{"formula": "AlGaSc₃N₅", "sg": "I4mm, No. 107", "case": "-0.75% biaxial strain parallel to (001)", "xc": "PBEsol", "remark": "doubtful: the gap is so narrow that the bands may be inverted", "electron effective mass [electron masses]": 0.19}
{"formula": "Ni₂NaK₂F₇", "sg": "I4/mmm, No. 139", "xc": "PBE+U", "lattice constant a [Å]": 4.026, "lattice constant c [Å]": 21.12}
{"formula": "Pb₃Ge₅", "sg": "P3m1, No. 156", "xc": "PBEsol", "density of states within about 0.2 eV of the Fermi level [states/eV per atom]": 0.352}
{"formula": "copper(II) telluride (CuTe)", "case": "two-dimensional crystal", "xc": "PBEsol", "lattice constant a [Å]": 3.183, "lattice constant b [Å]": 3.963, "mean distance to the nearest neighbour [Å]": 2.575, "height between the outermost atoms [Å]": 3.816}
{"formula": "PbCa₃", "sg": "Pm3̄m, No. 221", "xc": "WC", "remark": "doubtful: the average over energy may be far from the value at the Fermi level itself, and can even change the other way", "density of states within about 0.2 eV of the Fermi level [states/eV per atom]": 0.716, "mean Fermi velocity [10⁵ m/s]": 1.716}
{"formula": "zirconium(IV) sulfide (ZrS₂)", "case": "two-dimensional crystal", "xc": "LDA", "ionization energy [eV]": 6.49}
{"formula": "Pd₄BC", "sg": "I422, No. 97", "case": "fixed Ni₄BC cell", "xc": "LDA", "density of states within about 0.2 eV of the Fermi level [states/eV per atom]": 0.293}
{"formula": "AlScLa₂O₆", "sg": "P4/mcc, No. 124", "xc": "vdW-DF-cx", "remark": "doubtful: it includes the strain energy of another functional's geometry", "formation energy [eV per atom]": -3.64}
{"formula": "Al₂B₄N₃P₃", "sg": "Cm, No. 8", "xc": "PBEsol", "volume [Å³ per atom]": 10.4}
{"formula": "In2Al3P2As3", "sg": "R3m", "case": "-1% biaxial strain in the (11-20) plane", "xc": "PBEsol", "lattice constant c [Å]": 49.37, "density [g/cm³]": 4.211, "mean distance to the nearest neighbour [Å]": 2.425, "shortest distance from Al to its first shell of neighbours [Å]": 2.344, "longest distance from Al to its first shell of neighbours [Å]": 2.475, "strain normal to the (11-20) plane [%]": 0.711}
{"formula": "Pd₂BaSb₂", "sg": "P4/mmm, No. 123", "case": "+1% biaxial strain parallel to (001)", "xc": "CHGNet 0.3.0 (machine-learned potential)", "volume [Å³ per atom]": 26.7}
{"formula": "LaNiIn2", "sg": "Cmmm", "xc": "LDA", "density of states within about 0.2 eV of the Fermi level [states/eV per atom]": 0.707}
{"formula": "AlGa₂Sc₃N₆", "sg": "Cm, No. 8", "case": "ε_biax = +1.6% in the (100) plane, all other strains zero", "xc": "PBEsol", "electron effective mass [electron masses]": 0.30}
{"formula": "magnetite (ferroferric oxide)", "case": "-1.6% biaxial strain parallel to (001)", "xc": "PBE", "density of states within about 0.4 eV of the Fermi level [states/eV per atom]": 0.493, "largest spin moment on one atom [μB]": 3.493, "expt.": "unstrained Fe3O4 (Fd-3m): ordered moment = 4 μB (powder, for Fe, 298 K, A (tetrahedral) site, room temperature uncertain)"}
{"formula": "Mo₃WS₈", "sg": "Imm2, No. 44", "case": "-1.2% biaxial strain parallel to (010)", "xc": "GFN1-xTB (tight binding)", "remark": "doubtful: it relaxed to a cell whose proportions differ from the given one's by over 8%", "electron effective mass [electron masses]": 0.89}
{"formula": "L12 Pd₃Fe", "sg": "Pm3̄m, No. 221", "xc": "PBEsol", "bulk modulus [GPa]": 199, "expt.": "bulk modulus = 183 GPa (atomically ordered cubic (Cu3Au type), high-pressure powder neutron diffraction)"}
{"formula": "NbTaO₅", "sg": "Cmcm, No. 63", "case": "pressurized to 2 GPa", "xc": "PBE", "remark": "doubtful", "hole mass (harmonic mean over directions) [m_e]": 1.580}
{"formula": "Al₂Ga₂GeO₈", "sg": "C2/m, No. 12", "case": "+1% uniaxial strain parallel to [001]", "xc": "MACE-MPA-0+D3(BJ) (machine-learned potential)", "energy relative to the unstrained cell [meV/atom]": 0.839, "uniaxial stress, positive in tension [GPa]": 2.599}
{"formula": "GeFe₂O₄", "sg": "Fd3̄m, No. 227", "case": "pressurized to 6 GPa", "xc": "MACE-MPA-0 (machine-learned potential)", "volume [Å³ per atom]": 10.9, "expt.": "GeFe2O4 (Fd-3m) at ambient pressure: volume = 10.63 Å³/atom (diffraction)"}
{"formula": "calcite-type zinc carbonate", "case": "pressurized to 5 GPa", "xc": "PBEsol", "remark": "without LO-TO splitting", "highest zone-center phonon [cm⁻¹]": 1428, "expt.": "ZnCO3 (R-3c) at ambient pressure: highest zone-centre phonon = 1408 cm⁻¹ (powder, Raman)"}
{"formula": "SnGe₆SeTe₆", "sg": "Cm, No. 8", "case": "+1.5% uniaxial strain parallel to [100]", "xc": "PET-OMat-S (machine-learned potential)", "volume [Å³ per atom]": 28.8}
{"formula": "MgSnCd₂O₄", "sg": "P4mm, No. 99", "xc": "HSE03", "computed band gap [eV]": 0.85}
{"formula": "GeBi₂Te₄", "sg": "I4̄m2, No. 119", "xc": "PET-MAD-S 1.6 (machine-learned potential)", "volume [Å³ per atom]": 33.7, "expt.": "GeBi2Te4 (R-3m): volume = 29.61 Å³/atom (diffraction)"}
{"formula": "Hg₂Sr₂CTe", "sg": "P6̄, No. 174", "case": "pressurized to 1.5 GPa", "xc": "PBE", "lattice constant a [Å]": 7.905, "lattice constant c [Å]": 8.747, "density [g/cm³]": 7.536, "mean distance to the nearest neighbour [Å]": 2.875, "shortest distance from Te to its first shell of neighbours [Å]": 3.161, "longest distance from Te to its first shell of neighbours [Å]": 3.461}